Calculated properties

crystal  symmetry  case  method  result  lab value
TiClF3  I4/m  -  r2SCAN+rVV10  net magnetization 0.00 μB/atom  -
YCrVO7  P1  element: Li  r2SCAN+U  computed band gap after filling with lithium 0.85 eV  -
hexagonal Mn3Ge  P63/mmc  -  r²SCAN  net magnetization 0.66 μB/atom  Mn3Ge (D0_22, I4/mmm): saturation moment per atom 0.23 μB (298 K, composition Mn3.4Ge)
rock-salt calcium monoselenide  -  -  HSE06  computed E_gap 2.96 eV  band gap 3.85 eV